First-principles data

Co3Pd4Ni3 (space group Cm), -2.4% uniaxial strain along [100], other dimensions held
functional: DFT (PBEsol)
density of states within about 0.2 eV of the Fermi level: 1.154 states/eV per atom
spin polarisation near the Fermi level: -74.76 %
largest spin moment on one atom: 1.910 μB
energy relative to the unstrained cell: 6.459 meV/atom
uniaxial stress, positive in tension: -7.308 GPa

Li2InAlSe4 (space group I-4)
functional: DFT (PBE)
volume: 25.5 Å³/atom

Mg<sub>2</sub>H<sub>2</sub>SnO<sub>5</sub> (space group Imm2, No. 44)
functional: PBE0@PBE
calculated band gap: 5.02 eV

tetragonal BaNi2As2 (space group I4/mmm)
functional: DFT (PBEsol)
volume: 19.4 Å³/atom

Zr<sub>3</sub>TaSi<sub>8</sub> (space group C222, No. 21)
functional: DFT (r2SCAN)
formation energy: -0.50 eV/atom

SnGeSiN4 (space group Cm), +0.5% biaxial strain in the (001) plane
functional: DFT (PBEsol)
hole mass (harmonic mean over directions): 0.650 m_e
energy relative to the unstrained cell: 0.799 meV/atom
mean in-plane stress, positive in tension: 2.671 GPa

löllingite-type RuAs<sub>2</sub>, at a pressure of 16 GPa
functional: DFT (PBE)
volume: 15.7 Å³/atom
experimental value: RuAs2 (Pnnm) at ambient pressure: volume = 16.61 Å³/atom (diffraction)

As<sub>2</sub>Se<sub>3</sub>, two-dimensional (2D) nanosheet, uniaxial ε = +0.8% along the shortest lattice translation
functional: PET-MAD-S 1.6 (machine-learned potential)
remark: doubtful: it relaxed to a cell whose proportions differ from the given one's by over 8%
lowest optical phonon at the zone centre (negative if imaginary): 22.78 cm⁻¹

Ni<sub>3</sub>O<sub>4</sub> (space group Fd-3m, No. 227), ε<sub>biax</sub> = +1% in the (001) plane
functional: DFT (r2SCAN)
volume: 9.3 Å³/atom

Al<sub>3</sub>PAs<sub>2</sub> (space group P3m1, No. 156)
functional: DFT (PBE)
lattice constant a: 3.999 Å
lattice constant c: 9.796 Å
density: 3.204 g/cm³
mean distance to the nearest neighbour: 2.431 Å
shortest distance from Al to its first shell of neighbours: 2.387 Å
longest distance from Al to its first shell of neighbours: 2.480 Å

Sc<sub>2</sub>Ni<sub>2</sub>SnSe (space group R3m, No. 160)
functional: PET-OMat-S (machine-learned potential)
volume: 18.2 Å³/atom

Ca<sub>2</sub>CoWS<sub>6</sub> (space group Fm-3m, No. 225), at a pressure of 8 GPa
functional: MACE-MPA-0 (machine-learned potential)
volume: 18.6 Å³/atom

rutile TiO<sub>2</sub> (space group P4<sub>2</sub>/mnm, No. 136), ε<sub>biax</sub> = +3% in the (001) plane
functional: DFT (PBE)
strain normal to the (001) plane: -1.610 %

BaSrMn<sub>2</sub>O<sub>6</sub> (space group P-6m2, No. 187), uniaxially strained by +2.4% along [1-100], zero transverse strain
functional: LDA+U
remark: not the ground state
magnetic moment: 0.60 μB/atom

ScGa<sub>2</sub>N<sub>3</sub> (space group Cm, No. 8)
functional: DFT (PBEsol)
volume: 12.3 Å³/atom

LaLuF6 (space group P2/m)
functional: SCAN
formation energy: -4.40 eV/atom

TaVO<sub>5</sub> (space group P2<sub>1</sub>/m, No. 11), ε<sub>biax</sub> = -1.5% in the (010) plane
functional: DFT (r2SCAN)
volume: 12.7 Å³/atom
experimental value: unstrained TaVO5 (Pnma): volume = 16.19 Å³/atom (diffraction)

ordered Sc<sub>0.5</sub>In<sub>0.5</sub>N (space group R-3m, No. 166)
functional: DFT (PBE)
volume: 12.2 Å³/atom

Si2N2O (space group Cmc21), -0.5% uniaxial strain along [001]
functional: DFT (PBE)
static dielectric constant: 6.2
experimental value: unstrained Si2N2O (Cmc21): static permittivity = 4.8 (ceramic, at 10 GHz)

SnSi<sub>5</sub>C<sub>6</sub> (space group C2, No. 5), at a pressure of 20 GPa
functional: HSE06@PBE
calculated smallest direct gap: 2.350 eV

In<sub>2</sub>GaAlO<sub>6</sub> (space group Cm, No. 8), biaxially strained by +2% in the (001) plane, cell otherwise fixed
functional: DFT (LDA)
electron effective mass: 0.19 m_e

BiTiO<sub>3</sub> (space group Pm-3m, No. 221)
functional: revPBE
density of states within about 0.2 eV of the Fermi level: 0.463 states/eV per atom

In<sub>4</sub>Al<sub>2</sub>As<sub>5</sub>Sb (space group Cm, No. 8), ε<sub>biax</sub> = -1% in the (100) plane
functional: PET-OMAD-S (machine-learned potential)
volume: 27.0 Å³/atom

ordered Sn<sub>0.0625</sub>Si<sub>0.4375</sub>Ge<sub>0.5</sub> (space group Cm, No. 8), ε<sub>biax</sub> = +2.4% in the (100) plane
functional: DFT (PBE)
longest distance from Ge to its first shell of neighbours: 2.684 Å
strain normal to the (100) plane: -0.833 %